{"compound": "B11 ZrAg", "space_group": "No. 129", "method": "revPBE+D3", "volume [A^3/atom]": 19.1, "measured": "volume = 19.85 Å³/atom (diffraction)"}
{"compound": "Al1 N3 Ti4", "space_group": "No. 194", "method": "revPBE", "remark": "without LO-TO splitting", "maximum zone-center phonon frequency (no LO-TO splitting) [cm⁻¹]": 584, "measured": "highest zone-centre phonon = 592 cm⁻¹ (300 K, Raman scattering)"}
{"compound": "Ru2 Si2 U1", "space_group": "No. 139", "method": "PBE", "volume [A^3/atom]": 16.5, "measured": "volume = 17.16 Å³/atom (diffraction)"}
{"compound": "Bi2 O5 Sr2", "space_group": "No. 62", "system": "geometry: r2SCAN", "method": "r²SCAN0", "calculated minimum vertical gap between the valence and conduction bands [eV]": 4.22}
{"compound": "thorium oxytelluride (ThOTe)", "space_group": "No. 129", "method": "LDA", "volume [A^3/atom]": 20.6, "measured": "volume = 21.47 Å³/atom (diffraction)"}
{"compound": "Bi12 Ge1 O20", "space_group": "No. 197", "method": "revPBE+D3", "unit-cell parameter a [Å]": 10.155, "measured": "a = 10.146 Å (body-centred cubic)"}
{"compound": "barium manganese fluoride (BaMnF4)", "space_group": "No. 36", "method": "HSE06", "spin moment per Mn atom [μB]": 4.22, "measured": "ordered moment = 4.8 μB (for Mn, neutron diffraction)"}
{"compound": "Sm2O3", "space_group": "C2/m", "system": "on the r2SCAN structure", "method": "an optimally tuned hybrid", "remark": "4f levels left out", "calculated band gap [eV]": 5.92, "measured": "Sm2O3 (B-form, C2/m): optical gap = 5.04 eV (film, 298 K, UV absorption edge)"}
{"compound": "triclinic copper(II) tungstate", "system": "geometry: r2SCAN", "method": "PBE0", "calculated band gap [eV]": 4.30, "measured": "band gap = 2.25 eV"}
{"compound": "alpha-ZrSi", "space_group": "Pnma", "method": "vdW-DF-cx", "unit-cell parameter a [Å]": 6.972, "unit-cell parameter b [Å]": 3.779, "c lattice constant [Å]": 5.294, "measured": "a = 6.968, b = 3.778, c = 5.291 Å (diffraction, on the paper's own axes)"}
{"compound": "Cr2AlC MAX phase", "space_group": "P63/mmc", "method": "r²SCAN+rVV10", "volume [A^3/atom]": 11.2}
{"compound": "Cu1 La3 O2 S3", "space_group": "No. 62", "system": "geometry: r2SCAN", "method": "PBE0", "calculated minimum vertical gap between the valence and conduction bands [eV]": 2.53}
{"compound": "Mn3Al2Si3O12 garnet", "method": "vdW-DF-cx", "formation energy from the elements [eV per atom]": -2.52, "measured": "formation enthalpy = -5695 kJ/mol (polycrystal)"}
{"compound": "stibnite antimony sulfide", "space_group": "No. 62", "system": "lattice parameters and atomic positions from r2SCAN+rVV10", "method": "G0W0@HSE06", "calculated band gap [eV]": 2.05, "measured": "band gap = 1.72 eV (stibnite)"}
{"compound": "Cd1 Eu1 Ge1 Se4", "space_group": "No. 40", "method": "HSE06", "calculated minimum vertical gap between the valence and conduction bands [eV]": 1.88, "measured": "band gap = 2.25 eV"}
{"compound": "perovskite sodium manganese trifluoride", "method": "B3LYP", "volume [A^3/atom]": 13.0, "measured": "volume = 12.76 Å³/atom (diffraction)"}
{"compound": "O21 Pb4 Se6 V2", "space_group": "No. 43", "method": "optB88-vdW", "calculated band gap [eV]": 2.24}
{"compound": "chalcocyanite (copper(II) sulfate)", "method": "MS2", "calculated minimum vertical gap between the valence and conduction bands [eV]": 1.57}
{"compound": "gamma-CsPbI3", "space_group": "Pnma", "method": "r²SCAN+rVV10", "cohesive energy [eV per atom]": 2.82}
{"compound": "monoclinic magnesium tungsten oxide", "method": "BEEF-vdW", "remark": "without LO-TO splitting", "maximum zone-center phonon frequency (no LO-TO splitting) [cm⁻¹]": 884, "measured": "highest zone-centre phonon = 917 cm⁻¹ (Raman spectroscopy)"}
{"compound": "vanadium(III) oxide chloride (VOCl)", "space_group": "No. 59", "method": "vdW-DF2", "calculated minimum vertical gap between the valence and conduction bands [eV]": 0.44, "measured": "band gap = 2.1 eV"}
{"compound": "demicheleite-(Cl) (bismuth sulfide chloride)", "system": "lattice parameters and atomic positions from r2SCAN+rVV10", "method": "B3LYP", "remark": "it relaxed far from the starting structure", "calculated band gap [eV]": 2.98, "measured": "band gap = 1.89 eV (SbSI type)"}
{"compound": "B4 Cr3", "space_group": "No. 71", "method": "PBE+D3", "volume [A^3/atom]": 7.8, "measured": "volume = 8.20 Å³/atom (diffraction)"}
{"compound": "yttrium gallium garnet (Y3Ga5O12)", "method": "r²SCANh", "K_0 [GPa]": 181, "measured": "bulk modulus = 175 GPa (garnet, single crystal, from measured elastic constants, Brillouin scattering)"}